First-principles data

Calculations on CaZn5O6 (P31m) with PBEsol yield a lowest optical phonon at the zone centre (negative if imaginary) of 93.71 cm⁻¹.
Calculations on Zr3S2Se4 (P3m1) with HISS yield a theoretical smallest direct gap of 2.087 eV.
Calculations on orthorhombic RbCa2TaO5 (Immm, No. 71) with CAM-B3LYP yield a theoretical smallest direct gap of 8.139 eV.
With HSE12s, we obtain for orthorhombic Ta2ZrN3 (Ima2, No. 46) (lattice fixed to that of Ta2NbN3) a theoretical band gap of 0.00 eV.
With RS-DDH, we obtain for CuSiO3 (Pmma) (+1% biaxial strain in the (001) plane) (remark: not the ground state) a net magnetic moment of 0.20 μB/atom.
With MACE-MPA-0 (machine-learned potential), we obtain for Cs2GaScO4 (P2/m) (remark: without LO-TO splitting) a highest zone-center phonon frequency of 488 cm-1.
With HSE06, we obtain for orthorhombic BaBi2O4 (Cmcm, No. 63) a lowest optical phonon at the zone centre (negative if imaginary) of -168.8 cm⁻¹.
With HSE12s, we obtain for monoclinic LaHSe2 (P21/m, No. 11) (lattice fixed to that of LaHS2) a theoretical band gap of 2.33 eV.
Calculations on monoclinic InGaPSb (Cc, No. 9) with PBEsol yield a formation energy of -0.17 eV/atom.
With HISS+SOC, we obtain for LuRu2GeSi (Fmm2) a volume of 16.4 Å³/atom.
Calculations on orthorhombic SnGe2N4 (Imma, No. 74) with PBEsol yield a volume of 11.0 Å³/atom.
With PET-OMat-S (machine-learned potential), we obtain for Pt2Mo-type VNi2 (Immm) a volume of 11.4 Å³/atom. When it is measured, the volume is 11.57 Å³/atom (diffraction).
With HSE06, we obtain for rhombohedral In3Ga2As5 (R3m, No. 160) (+1.5% (0001) biaxial strain) a theoretical band gap of 0.35 eV.
Calculations on tetragonal Ga4P2AsSb (I-42m, No. 121) with r2SCAN+rVV10 yield a formation energy of -0.37 eV/atom.
Calculations on cubic Mn2GaGe (Fm-3m, No. 225) with r2SCAN yield a density of 7.107 g/cm³, a mean distance to the nearest neighbour of 2.675 Å, a lattice constant a of 6.177 Å and a mean distance from the Mn site to its 8 nearest neighbours of 2.675 Å.
With PET-OMat-S (machine-learned potential), we obtain for Cd4Co (I4/m) (+2.25% biaxial strain in the (001) plane) a volume of 20.1 Å³/atom.
With PBEsol, we obtain for BeTe (F-43m) (+2.25% shear strain between [110] and [001]) an energy relative to the unstrained cell of 1.766 meV/atom and a shear stress of 1.143 GPa.
Calculations on trigonal Y3SbTe2 (P-3m1, No. 164) (lattice fixed to that of In3SbTe2) with r2SCAN yield a resistivity from phonons at 300 K (in the basal plane) of 35.39 μΩ cm, a resistivity from phonons at 300 K (along c) of 32.94 μΩ cm, an electron-phonon coupling constant λ of 0.521 and an electrons' mean free path at 300 K of 4.800 nm.
Calculations on trigonal Rh3Zn2Sb (P-3m1, No. 164) with r2SCAN yield a density of states within about 0.2 eV of the Fermi level of 0.514 states/eV per atom, a Drude plasma energy (mean over directions) of 4.516 eV, a Drude plasma energy (in the basal plane) of 4.413 eV, a Drude plasma energy (along c) of 4.716 eV, a resistivity times mean free path, ρλ (mean over directions) of 14.80 10⁻¹⁶ Ω m² and a resistivity times mean free path, ρλ (in the basal plane) of 14.89 10⁻¹⁶ Ω m².
With r2SCAN, we obtain for orthorhombic InAlBP3 (Pmn21, No. 31) a formation energy of -0.31 eV/atom.
Calculations on rhombohedral Mg2SSe (R-3m, No. 166) with r2SCAN yield a lowest optical phonon at the zone centre (negative if imaginary) of 137.8 cm⁻¹, a mean lattice thermal conductivity at 300 K of 5.510 W/(m K), a lattice thermal conductivity along the c axis at 300 K of 5.506 W/(m K) and a mean lattice thermal conductivity at 300 K with a single isotope of each element of 5.672 W/(m K).
Calculations on orthorhombic CuGe2P3 (Imm2, No. 44) with PET-OMAD-S (machine-learned potential) (remark: without LO-TO splitting) yield a highest zone-center phonon frequency of 389 cm-1.
With r2SCAN, we obtain for rhombohedral NaLi2MoF6 (R-3, No. 148) (-1.5% uniaxial deformation along [0001]) a volume of 11.9 Å³/atom.
Calculations on tetragonal CaLa2Ga (P4mm, No. 99) with r2SCAN yield a volume of 32.6 Å³/atom.